PdPTe [Cm], +2% uniaxial strain along [100] by LDA -> lattice constant a 7.045 Å, lattice constant b 3.605 Å, lattice constant c 4.569 Å, density 7.599 g/cm³, mean distance to the nearest neighbour 2.472 Å, shortest distance from Te to its first shell of neighbours 2.636 Å
Na2GeO3 [Cmc21], +2.25% biaxial strain in the (001) plane by GGA-PBEsol -> lattice constant a 11.14 Å, lattice constant b 6.409 Å, lattice constant c 4.831 Å, density 3.209 g/cm³, mean distance to the nearest neighbour 1.961 Å, shortest distance from O to its first shell of neighbours 1.737 Å; vs experiment: Na2GeO3 (Cmc21): a = 10.845, b = 6.224, c = 4.918 Å (diffraction, on the paper's own axes); unstrained Na2GeO3 (Cmc21): density 3.31 g/cm³ (295 K)
WSSe, two-dimensional (2D) nanosheet by GGA-PBEsol -> lattice constant a 3.208 Å, mean distance to the nearest neighbour 2.443 Å, height between the outermost atoms 3.243 Å, shortest distance from S to its first shell of neighbours 2.405 Å, longest distance from S to its first shell of neighbours 2.405 Å
Mg3Hf2O7 [Cmc21], +4.5% biaxial strain in the (001) plane by r²SCAN -> lattice constant a 19.32 Å, lattice constant b 5.564 Å, lattice constant c 5.223 Å, density 6.410 g/cm³, mean distance to the nearest neighbour 2.045 Å, shortest distance from Hf to its first shell of neighbours 2.063 Å
TiSn2SiO8 [P3m1], at 4 GPa by GGA-PBEsol -> lattice constant a 5.794 Å, lattice constant c 9.665 Å, density 2.609 g/cm³, mean distance to the nearest neighbour 1.717 Å, shortest distance from Ti to its first shell of neighbours 1.755 Å, longest distance from Ti to its first shell of neighbours 1.782 Å
PdAuSn2 [P-3m1], -1.5% uniaxial strain along [0001] by GGA-PBE -> lattice constant a 4.262 Å, lattice constant c 5.593 Å, density 10.21 g/cm³, mean distance to the nearest neighbour 2.789 Å, shortest distance from Pd to its first shell of neighbours 2.786 Å, longest distance from Pd to its first shell of neighbours 2.797 Å
NaV2O5 [Pmmn] by GGA-PBEsol -> lattice constant a 3.583 Å, lattice constant b 11.28 Å, lattice constant c 4.844 Å, density 3.476 g/cm³, mean distance to the nearest neighbour 1.819 Å, shortest distance from V to its first shell of neighbours 1.620 Å; vs experiment: a = 3.61, b = 11.311, c = 4.8 Å (295 K, diffraction, on the paper's own axes); NaV2O5 (α', Pmn21): density 3.47 g/cm³ (X-ray density from lattice constants)
monoclinic NaOH [P2$_{1}$/m], -0.8% uniaxial strain along [001] by GGA-PBE -> lattice constant a 3.438 Å, lattice constant b 3.423 Å, lattice constant c 5.918 Å, density 1.987 g/cm³, mean distance to the nearest neighbour 1.425 Å, shortest distance from O to its first shell of neighbours 0.973 Å; vs experiment: unstrained NaOH (Cmcm): density 2.03 g/cm³
Ga$_{2}$HfZrP$_{4}$F$_{2}$ [Imm2] by GGA-PBEsol -> lattice constant a 3.817 Å, lattice constant b 14.89 Å, lattice constant c 6.615 Å, density 5.046 g/cm³, mean distance to the nearest neighbour 2.329 Å, shortest distance from F to its first shell of neighbours 2.203 Å
orthorhombic Ge1 S8 Sb2 Sc2 Sn1 [#21] by GGA-PBEsol -> lattice constant a 7.590 Å, lattice constant b 10.71 Å, lattice constant c 7.605 Å, density 4.199 g/cm³, mean distance to the nearest neighbour 2.586 Å, shortest distance from Ge to its first shell of neighbours 2.597 Å
W-Mo-Co compound W$_{3}$Mo$_{3}$Co$_{7}$ [R3m], +3% uniaxial strain along [0001] by GGA-PBEsol -> lattice constant a 4.656 Å, lattice constant c 26.04 Å, density 12.76 g/cm³, mean distance to the nearest neighbour 2.475 Å, shortest distance from Mo to its first shell of neighbours 2.673 Å, longest distance from Mo to its first shell of neighbours 3.007 Å
Ta$_{2}$SSe$_{3}$ [R3m] by PBE+D3(BJ) -> lattice constant a 6.792 Å, lattice constant c 18.61 Å, density 8.456 g/cm³, mean distance to the nearest neighbour 2.533 Å, shortest distance from S to its first shell of neighbours 2.459 Å, longest distance from S to its first shell of neighbours 2.462 Å
GeSiO$_{4}$ [I4$_{1}$md], -1% uniaxial strain along [110] by GGA-PBEsol -> lattice constant a 6.082 Å, lattice constant c 5.583 Å, density 5.299 g/cm³, mean distance to the nearest neighbour 1.791 Å, shortest distance from Si to its first shell of neighbours 1.767 Å, longest distance from Si to its first shell of neighbours 1.855 Å
MoZrS4 [Cmmm], at 3 GPa by r²SCAN -> lattice constant a 8.430 Å, lattice constant b 8.502 Å, lattice constant c 3.417 Å, density 4.277 g/cm³, mean distance to the nearest neighbour 2.411 Å, shortest distance from Mo to its first shell of neighbours 2.382 Å
Mn$_{2}$PBr [R3m] by GGA-PBE (remark: not the ground state) -> lattice constant a 4.042 Å, lattice constant c 21.70 Å, density 3.583 g/cm³, mean distance to the nearest neighbour 2.432 Å, shortest distance from P to its first shell of neighbours 2.350 Å, longest distance from P to its first shell of neighbours 2.365 Å
L10 PtZn [P4/mmm], +1% biaxial strain in the (001) plane by GGA-PBE -> lattice constant a 2.906 Å, lattice constant c 3.478 Å, density 14.73 g/cm³, mean distance to the nearest neighbour 2.692 Å, shortest distance from Pt to its first shell of neighbours 2.692 Å, longest distance from Pt to its first shell of neighbours 2.906 Å; vs experiment: unstrained PtZn (P4/mmm): a = 2.864, c = 3.51 Å (diffraction)
Al$_{2}$B$_{2}$N$_{3}$As [R3m], at 3 GPa by PBE+D3(BJ) -> lattice constant a 2.740 Å, lattice constant c 36.52 Å, density 4.040 g/cm³, mean distance to the nearest neighbour 1.737 Å, shortest distance from As to its first shell of neighbours 2.166 Å, longest distance from As to its first shell of neighbours 2.166 Å
Zr$_{2}$Ta$_{5}$C$_{7}$ (zirconium tantalum carbide) [C2/m], +1.6% uniaxial strain along [001] by GGA-PBEsol -> lattice constant a 10.51 Å, lattice constant b 3.173 Å, lattice constant c 9.689 Å, density 12.10 g/cm³, mean distance to the nearest neighbour 2.229 Å, shortest distance from Zr to its first shell of neighbours 2.289 Å
PbCaHf$_{2}$O$_{6}$ (lead calcium hafnium oxide) [P4/mmm], at 1.5 GPa by GGA-PBEsol -> lattice constant a 5.761 Å, lattice constant c 4.072 Å, density 8.603 g/cm³, mean distance to the nearest neighbour 2.202 Å, shortest distance from Ca to its first shell of neighbours 2.849 Å, longest distance from Ca to its first shell of neighbours 2.881 Å
NiAgCu2 [P2], +1.5% biaxial strain in the (001) plane by GGA-PBEsol -> lattice constant a 4.519 Å, lattice constant b 5.360 Å, lattice constant c 4.433 Å, density 9.607 g/cm³, mean distance to the nearest neighbour 2.582 Å, shortest distance from Cu to its first shell of neighbours 2.567 Å
Ni-Al compound Ni$_{3}$Al$_{2}$ [P4/mmm], +0.75% biaxial strain in the (001) plane by GGA-PBEsol -> lattice constant a 2.900 Å, lattice constant c 13.68 Å, density 6.641 g/cm³, mean distance to the nearest neighbour 2.455 Å, shortest distance from Al to its first shell of neighbours 2.428 Å, longest distance from Al to its first shell of neighbours 2.900 Å
monoclinic AlNbO$_{4}$ [C2/m], +3% biaxial strain in the (100) plane by GGA-PBE -> lattice constant a 12.02 Å, lattice constant b 3.909 Å, lattice constant c 6.738 Å, density 4.067 g/cm³, mean distance to the nearest neighbour 1.879 Å, shortest distance from Al to its first shell of neighbours 1.861 Å; vs experiment: AlNbO4 (C2/m): a = 12.156, b = 3.735, c = 6.489 Å (X-ray powder diffraction, on the paper's own axes)
Y3Si6N11 [P4bm], at 3 GPa by r²SCAN -> lattice constant a 9.837 Å, lattice constant c 4.816 Å, density 4.199 g/cm³, mean distance to the nearest neighbour 1.805 Å, shortest distance from Y to its first shell of neighbours 2.336 Å, longest distance from Y to its first shell of neighbours 2.519 Å
CuGaSiO4 [Cc, #9], -1.5% biaxial strain in the (001) plane by GGA-PBE -> lattice constant a 5.956 Å, lattice constant b 10.57 Å, lattice constant c 5.780 Å, density 4.619 g/cm³, mean distance to the nearest neighbour 1.709 Å, shortest distance from Ga to its first shell of neighbours 1.858 Å